When the (110) surface of MgYNiCu [F-43m] (4.6 Å thick layer) is calculated with HISS+SOC (remark: doubtful: the k-mesh, or the interpolation on it, may be too coarse), the N(E) within ~0.2 eV of EF is 0.504 states/eV per atom.
In the lab, Ge2SSe (alloy, Pnma) shows a smallest direct gap of 1.38 eV (polarised absorption and photoreflectance). We ran rev-vdW-DF2 on Ge2SSe [Pmc21] and found that its computed minimum direct energy gap is 1.106 eV.